rhombohedral perovskite potassium metaniobate, +0.8% (0001) biaxial strain / PET-OMAD-S (machine-learned potential) (remark: without LO-TO splitting) / ω_max(Γ): 549 cm^-1 [measured: unstrained KNbO3 (R3m): highest zone-centre phonon = 600 cm⁻¹ (A1(TO) frequency)]
HfO2 (space group C2/m) / r²SCAN (remark: doubtful: it includes the strain energy of another functional's geometry) / energy relative to anatase: 51.39 meV/atom
MgZnO2 (space group P-4m2), +1.2% biaxial strain in the (100) plane / LDA / calculated bandgap energy: 1.73 eV [measured: Mg0.5Zn0.5O (alloy): band gap = 4.5 eV (film, metastable solid solution)]
zinc-blende manganese monotelluride, pressurized to 3 GPa / GGA-PBEsol / DOS within ~0.2 eV of E_F: 0.734 states/eV per atom / mean magnitude of the group velocity on the Fermi surface: 2.999 10⁵ m/s / degree of spin polarisation around E_F: -42.36 % / largest local magnetic moment (spin contribution): 4.008 μ_B [measured: MnTe (NiAs type, P63/mmc) at ambient pressure: ordered moment = 5 μB (for Mn)]
trigonal Ga3PAs2 (space group #156), -2% strain applied along the [1-100] axis / MACE-MPA-0 (machine-learned potential) / cell volume per atom: 22.5 A^3/atom
trigonal B3NP2 (space group #156), -0.75% strain applied along the [11-20] axis / GGA-PBEsol / hole eff. mass (directional harmonic avg.): 0.348 mₑ
InSbTe3 (space group R3m), +2% uniaxial strain along [11-20] / PBE+D3(BJ) (remark: doubtful) / DOS within ~0.2 eV of E_F: 0.172 states/eV per atom
cubic Ag3YB (space group #221), lattice fixed to that of YRh3B / PET-OMat-S (machine-learned potential) / VRH shear modulus G: 63.26 GPa / Hill Young's modulus E_H: 174.3 GPa / second-order elastic constant C11: 411.9 GPa / second-order elastic constant C12: 150.9 GPa / second-order elastic constant C44: 37.15 GPa / Poisson's ratio (Voigt–Reuss–Hill average): 0.378
Cd4Te3Se (space group P-43m) / LDA+U / calculated E_g^dir: 0.418 eV
monoclinic WGeSi (space group #8), +1% (001) biaxial strain / GGA-PBE / a: 12.88 Å / b: 3.321 Å / lattice parameter c: 8.086 Å / mass density: 10.64 g/cc / nearest-neighbor distance averaged over all atoms: 2.639 Å / shortest W nearest-neighbour distance: 2.633 Å
orthorhombic ordered Ge0.5Si0.5O2 (space group #65), +2% equibiaxial strain in (001), other strain components zero / GGA-PBEsol / hole eff. mass (directional harmonic avg.): 1.320 mₑ / strain energy per atom: 10.11 meV/atom / mean biaxial stress (tension positive): 9.387 GPa
FeSi-type RuSi (space group P213), +3% biaxial strain in the (001) plane / AM05 (remark: doubtful: so small a gap may close between the k-points) / calculated bandgap energy: 0.02 eV [measured: unstrained RuSi (P213): band gap = 0.26 eV (electrical transport)]
trigonal trimagnesium diarsenide / LAK / VRH shear modulus G: 23.14 GPa / Hill Young's modulus E_H: 61.28 GPa / second-order elastic constant C11: 110.6 GPa / second-order elastic constant C12: 49.58 GPa / second-order elastic constant C13: 24.83 GPa
InS (indium(II) sulfide), 2D sheet, lattice fixed to that of InSe / LDA (remark: without LO-TO splitting) / ω_max(Γ): 272 cm^-1
TiSeTe, 2D sheet, uniaxially strained by -1% along a shortest lattice vector / LDA (remark: doubtful) / vacuum work function: 5.19 eV
trigonal ordered Sc0.5Al0.5N (space group #156), +1.2% strain applied along the [11-20] axis / GGA-PBE / cell volume per atom: 12.6 A^3/atom
Sn2Si4CGe5 (space group Cm) / r²SCAN / DOS within ~0.4 eV of E_F: 0.100 states/eV per atom
trigonal CrLiPBr (space group #156) / HSE06 / largest local magnetic moment (spin contribution): 3.262 μ_B
rhombohedral Zr3Si3N8 (space group #146) / LDA (remark: doubtful: it includes the strain energy of another functional's geometry) / heat of formation: -1.44 eV atom⁻¹
B2 AuZn (space group Pm-3m), at 15 GPa / PET-OMat-S (machine-learned potential) / cell volume per atom: 14.6 A^3/atom [measured: AuZn (Pm-3m) at ambient pressure: volume = 15.58 Å³/atom (diffraction)]
orthorhombic ordered InP0.25As0.75 (space group #35), +3.6% (100) biaxial strain / PET-OMAD-S+D3(BJ) (machine-learned potential) (remark: without LO-TO splitting) / ω_max(Γ): 297 cm^-1
orthorhombic AuNiGe2 (space group #31) / GGA-PBEsol / mass density: 10.16 g/cc / nearest-neighbor distance averaged over all atoms: 2.453 Å / a: 3.826 Å / b: 5.214 Å / lattice parameter c: 6.570 Å / average distance from the Ni site to its 10 nearest neighbors: 2.774 Å
orthorhombic AuCuClI (space group #25), lattice fixed to that of NaAuClI / PBEsol+D3 / calculated bandgap energy: 0.00 eV
ZnTe (space group P63mc), -1% uniaxial strain along [0001] / GGA-PBEsol / cell volume per atom: 27.6 A^3/atom [measured: unstrained ZnTe (F-43m): volume = 28.22 Å³/atom (diffraction)]
tetragonal Al2Os6C (space group #123) / MACE-MPA-0 (machine-learned potential) / VRH shear modulus G: 69.60 GPa / Hill Young's modulus E_H: 193.0 GPa / second-order elastic constant C11: 399.0 GPa / second-order elastic constant C12: 204.7 GPa / second-order elastic constant C13: 259.1 GPa / second-order elastic constant C33: 315.6 GPa
Ba3ZrPb2O9 (space group P4/mmm) / GGA-PBEsol / softest optical mode frequency at q = 0 (negative if unstable): 51.27 cm^-1
trigonal ordered HgS0.5Se0.5 (space group #156), -1% (0001) biaxial strain / WC / softest optical mode frequency at q = 0 (negative if unstable): 21.52 cm^-1
rhombohedral ordered OsIn0.5Ga0.5Zn2 (space group #166) / PET-MAD-S 1.6 (machine-learned potential) / second-order elastic constant C11: 218.6 GPa / second-order elastic constant C12: 135.8 GPa / second-order elastic constant C13: 112.7 GPa / second-order elastic constant C33: 238.8 GPa / second-order elastic constant C44: -7.14 GPa
ordered Sn0.5Ge0.5HfO3, 2D sheet, both in-plane lattice constants changed by +0.5% / PBE0@PBE (remark: doubtful) / valence band maximum below the vacuum level: 6.97 eV
trigonal ordered In0.5Ga0.5As (space group #156) / GGA-PBE / cell volume per atom: 26.9 A^3/atom
cubic BiMnSr2O6 (space group #225) / LDA (remark: doubtful: it includes the strain energy of another functional's geometry) / heat of formation: -2.42 eV atom⁻¹
tetragonal SnHfS4 (space group #115) / PET-MAD-S 1.6 (machine-learned potential) / cell volume per atom: 21.8 A^3/atom